Na3OBr (Pm-3m): calculated and measured properties

Lattice constant a. Calculations give 4.608 Å with PBE and 4.549 Å with PBEsol. Measurements give 4.562 Å (powder, synchrotron XRD) and 4.566 Å (295 K, powder X-ray diffraction).

Bulk modulus. Calculations give 30.5 GPa with AFQMC on the volume (with the RPA's size correction), 35 GPa with the RPA on the bulk modulus (on PBEsol's orbitals) and 36 GPa with r2SCAN. Experiment gives 58.6 GPa (cubic).